NaLiTa$_{2}$O$_{6}$ in R3, No. 146, [11$\bar{2}$0] axis strained by -4.5%, remaining dimensions unchanged
functional: HSE06@PBE
calculated bandgap energy: 5.2 eV

LiOsO$_{3}$ in R$\bar{3}$c, No. 167, (10$\bar{1}$0)-plane biaxial strain: +3%, cell clamped out of plane
functional: PET-MAD-S 1.6 (machine-learned potential)
E$_{strain}$: 19.34 meV per atom
direction-averaged in-plane stress σ$_{ip}$ (positive for tension): 10.06 GPa

Y$_{2}$CoZn$_{4}$Pb$_{4}$ in Pmm2, No. 25
functional: DFT (PBE)
volume per atom: 22 Å³/atom

CaFe$_{2}$ZrO$_{6}$ in R3, No. 146
functional: DFT (PBE)
calculated bandgap energy: 0.8 eV

CdZn3Se4 in P-43m, +1.6% biaxial strain in the (001) plane, other dimensions held
functional: DFT (PBEsol)
conduction-band effective mass: 0.07 m_0

NiFe in R$\bar{3}$m, No. 166
functional: DFT (PBE)
total magnetic moment per atom: 1.6 μ_B/atom
experiment: Fe0.5Ni0.5 (alloy, Fm-3m): saturation moment per atom = 1.56 μB (single crystal, 300 K, disordered, volume magnetization)

β-HgS, using the CdS cell parameters
functional: PET-OMat-S+D3(BJ) (machine-learned potential)
bulk modulus B: 60 GPa
experiment: HgS (P3221): bulk modulus = 19.4 GPa (powder, high-pressure X-ray diffraction to 20 GPa)

SnGeSi2O8 in Pm, -1.5% biaxial strain in the (100) plane
functional: DFT (PBEsol)
calculated direct band gap: 2.481 eV

Pd$_{2}$Au in Cmcm, No. 63, at 4 gigapascals
functional: DFT (PBEsol)
d$_{max}$ from Au to its first coordination shell: 2.803 Å
relative volume variation: -1.935 %

ordered In$_{0.75}$Ga$_{0.25}$P in Cm, No. 8
functional: DFT (PBE)
unit-cell edge length a: 15.32 Å
b lattice parameter: 4.124 Å
c-axis length: 7.147 Å
density: 4.469 g/cc
⟨d$_{NN}$⟩: 2.485 Å
β angle of the conventional unit cell: 117.7 degrees

Mg$_{3}$Cd$_{3}$S$_{5}$Se in P3m1, No. 156
functional: PET-OMat-S (machine-learned potential)
elastic stiffness c44: 15.62 GPa
Poisson's ratio from the Hill-averaged bulk and shear moduli: 0.346
longitudinal sound velocity v$_{l}$ (polycrystalline): 4.606 km/s
polycrystalline transverse sound velocity: 2.233 km/s
θ$_{D}$^el: 254.8 K

ordered Mg$_{0.625}$Cd$_{0.375}$S in P222, No. 16
functional: DFT (PBEsol)
unit-cell edge length a: 5.694 Å
b lattice parameter: 5.726 Å
c-axis length: 11.45 Å
density: 3.182 g/cc
⟨d$_{NN}$⟩: 2.459 Å
shortest center-to-vertex distance in the S coordination polyhedron: 2.443 Å

K$_{3}$W$_{4}$O$_{12}$ in Im$\bar{3}$m, No. 229
functional: DFT (PBEsol)
Poisson's ratio from the Hill-averaged bulk and shear moduli: 0.252
longitudinal sound velocity v$_{l}$ (polycrystalline): 7.437 km/s
polycrystalline transverse sound velocity: 4.281 km/s
θ$_{D}$^el: 612.2 K

Ti$_{2}$RhAl in P4/mmm, No. 123
functional: DFT (PBEsol)
N(E) within ~0.2 eV of E$_{F}$: 1.075 states/eV per atom
mean magnitude of the group velocity on the Fermi surface: 3.288 10⁵ m/s

LiAg$_{2}$SbI$_{6}$ in P4/m, No. 83
functional: SevenNet-l3i5+D3(BJ) (machine-learned potential)
lowest zone-center optical phonon frequency (negative if imaginary): -56.32 1/cm

YGa$_{5}$Al$_{2}$O$_{12}$ in R3, No. 146
functional: MACE-MPA-0 (machine-learned potential)
volume per atom: 10 Å³/atom

PbCdGeS$_{4}$ in I$\bar{4}$, No. 82
functional: PET-MAD-S 1.6 (machine-learned potential)
lowest zone-center optical phonon frequency (negative if imaginary): 40.77 1/cm

PF$_{5}$ in P6$_{3}$/mmc, No. 194, applied [1$\bar{1}$00]–[0001] shear of +6.75%
functional: r2SCAN+D3(BJ)
⟨d$_{NN}$⟩: 1.557 Å
shortest center-to-vertex distance in the P coordination polyhedron: 1.537 Å
d$_{max}$ from P to its first coordination shell: 1.596 Å

SrBi$_{2}$TiO$_{6}$ in P4/mmm, No. 123
functional: DFT-LDA
N(E) within ~0.2 eV of E$_{F}$: 0.837 states/eV per atom
spin polarization P close to the Fermi level: 82.09 %
largest atomic spin magnetic moment: 1.721 μ_B

Mn$_{3}$FeSi$_{4}$ in R3, No. 146
functional: r2SCAN meta-GGA
total magnetic moment per atom: 0.9 μ_B/atom

TiGeO4 in Pmmm, -2% uniaxial strain along [100]
functional: GLLB-SC
directionally averaged hole effective mass (harmonic mean): 2.508 m_0

NbTiReWS8 in Pmm2
functional: r2SCAN+D3(BJ)
density: 5.787 g/cc
⟨d$_{NN}$⟩: 2.411 Å
unit-cell edge length a: 3.272 Å
b lattice parameter: 12.01 Å
c-axis length: 5.603 Å
avg. NN distance at the Ti site (6 neighbors): 2.423 Å

ordered In$_{0.75}$Al$_{0.25}$N in Cm, No. 8, biaxially strained by -0.75% in the (001) plane
functional: TPSS
E$_{strain}$: 1.337 meV per atom
direction-averaged in-plane stress σ$_{ip}$ (positive for tension): -1.679 GPa

Ta2VC3 in I4/mmm, +1.5% biaxial strain in the (001) plane
functional: revTPSS
N(E) within ~0.2 eV of E$_{F}$: 0.437 states/eV per atom
E$_{strain}$: 10.99 meV per atom
direction-averaged in-plane stress σ$_{ip}$ (positive for tension): 11.39 GPa

Y2InN3 in P-3m1
functional: PW91
remark: doubtful
directionally averaged hole effective mass (harmonic mean): 0.562 m_0

W$_{2}$MoO$_{9}$ in Cmmm, No. 65, biaxially strained by -0.5% in the (001) plane
functional: MACE-MPA-0 (machine-learned potential)
E$_{strain}$: 1.007 meV per atom
direction-averaged in-plane stress σ$_{ip}$ (positive for tension): -2.086 GPa

β-Mg$_{3}$As$_{2}$ in P$\bar{3}$m1, No. 164, biaxially strained by +1% in the (10$\bar{1}$0) plane
functional: revTPSS
calculated direct band gap: 1.141 eV
experiment: unstrained Mg3As2 (cubic, Ia-3): band gap = 2.6 eV

Mn$_{3}$Ir$_{2}$Pt$_{3}$ in Ibam, No. 72
functional: DFT (PBE)
unit-cell edge length a: 5.409 Å
b lattice parameter: 10.83 Å
c-axis length: 7.821 Å

YIn$_{2}$AlN$_{4}$ in I$\bar{4}$m2, No. 119
functional: DFT (PBEsol)
volume per atom: 12 Å³/atom

AgCuAl$_{2}$ in P$\bar{6}$m2, No. 187, biaxially strained by -1.5% in the (0001) plane
functional: DFT (PBEsol)
remark: doubtful
E$_{strain}$: 4.785 meV per atom

Ti2Nb3CrN6 in P3m1, +2% uniaxial strain along [11-20], other dimensions held
functional: PET-OMat-S (machine-learned potential)
E$_{strain}$: 5.164 meV per atom
uniaxial stress (+ tensile, − compressive): 7.929 GPa

HgCdSe2 in P3m1
functional: PET-MAD-S 1.6 (machine-learned potential)
volume per atom: 29 Å³/atom